Calculated properties

crystal & symmetry & method & result & measured \\
\hline
GeO$_{2}$ & C2 & r2SCAN with spin–orbit coupling & valence-band spin-splitting energy 0.00 meV; spin-orbit-induced spin splitting in the conduction band 0.00 meV & - \\
Na$_{2}$PbNpI$_{8}$ & P2/m & r2SCAN+U & net magnetic moment μ 0.0 μB per atom & - \\
Sr$_{3}$PtP$_{2}$ & Pnma & r2SCAN+rVV10 & energy above the hull (EAH) 65 meV/atom; cohesive energy per atom 4.33 eV/atom; theoretical density 5.53 g/cm^3; formation energy with SOC -1.143 eV/atom & - \\
ThMgZn & P$\bar{6}$2m & r²SCAN & real permittivity ε′ at 633 nm -20; imaginary permittivity ε″ at 633 nm 26 & - \\
Li4MgSeO6 & C2 & r²SCAN & hole mass m$_{h}$ at 2 degrees from [101] 1.5 mₑ; effective hole mass parallel to b 1.9 mₑ; hole mass m$_{h}$ at 2 degrees from [10$\bar{1}$] 8.2 mₑ & - \\
SrMnOS & Pnma & r²SCAN & mean atoms-in-molecules (AIM) basin volume for Sr 18.3 Å3; mean atoms-in-molecules (AIM) basin volume for Mn 13.5 Å3; mean atoms-in-molecules (AIM) basin volume for O 16.7 Å3; mean atoms-in-molecules (AIM) basin volume for S 32.0 Å3 & - \\
Ca$_{2}$In$_{8}$Ga & P4/mmm & r²SCAN & shear modulus μ 10.2 GPa; E-modulus 28.2 GPa; Poisson's ratio 0.39; theoretical density 6.24 g/cm^3; modulus of hydrostatic compression 42.7 GPa; elastic anisotropy index Aᵁ 0.86 & - \\
SrZnGe$_{2}$ & Cmcm & r²SCAN & enthalpy of formation -0.5 eV/atom & - \\
CaMg$_{3}$Cu & Cmmm & r²SCAN & V$_{zz}$(Ca) -0.86 ×10²¹ V/m²; Ca-site field-gradient asymmetry parameter 0.75; Ca quadrupolar coupling constant C$_{Q}$ (absolute value) 0.851 MHz; highest NQR transition frequency for Ca 0.171 MHz; V$_{zz}$(Cu) -1.25 ×10²¹ V/m²; Cu-site field-gradient asymmetry parameter 0.90 & - \\
Ba$_{5}$RhBr$_{5}$ & C2/m & r2SCAN+rVV10 & effective hole mass parallel to b 0.52 mₑ; hole mass m$_{h}$ at 22 degrees from [101] 1.0 mₑ; hole mass m$_{h}$ at 6 degrees from [10$\bar{1}$] 6.6 mₑ & - \\
MgSn3 & P63/mmc & r²SCAN & ρλ figure of merit along the worst transport axis 10.9 ×10⁻¹⁶ Ω m² & - \\
CsRb3Hg4Br12 & R32 & r2SCAN+rVV10 & enthalpy of formation -1.0 eV/atom & - \\
Cs$_{4}$ZnSb$_{2}$ & R$\bar{3}$m & r2SCAN+rVV10 & number of 5p electrons per cesium atom in filled states 6.0; Cs 5p-band center vs. VBM (occupied states) -9.54 eV; number of 3d electrons per zinc atom in filled states 10; Zn 3d-band center vs. VBM (occupied states) -6.85 eV; number of 5s electrons per antimony atom in filled states 1.8; Sb 5s-band center vs. VBM (occupied states) -7.82 eV & - \\
C$_{6}$H$_{2}$N$_{3}$Cl$_{3}$ & P2$_{1}$ & r2SCAN+rVV10 & mean atomic volume 14 Å³/atom & volume 14.43 Å³/atom (80 K, diffraction) \\
ZnMn$_{3}$O$_{10}$ & P$\bar{1}$ & r2SCAN+U+rVV10 & elastic stiffness constant C$_{44}$ 5.3 GPa; elastic stiffness constant C$_{55}$ 4.3 GPa; elastic stiffness constant C$_{66}$ 82.6 GPa; elastic stiffness constant C$_{14}$ -1.4 GPa; elastic stiffness constant C$_{15}$ -1.0 GPa; elastic stiffness constant C$_{16}$ 0.8 GPa & - \\
KPbP & P6$_{3}$mc & r2SCAN+rVV10 & V$_{zz}$(K) -0.57 ×10²¹ V/m²; K-site field-gradient asymmetry parameter 0.00; K quadrupolar coupling constant C$_{Q}$ (absolute value) 0.828 MHz; highest NQR transition frequency for K 0.414 MHz; V$_{zz}$(Pb) -27.4 ×10²¹ V/m²; Pb-site field-gradient asymmetry parameter 0.00 & - \\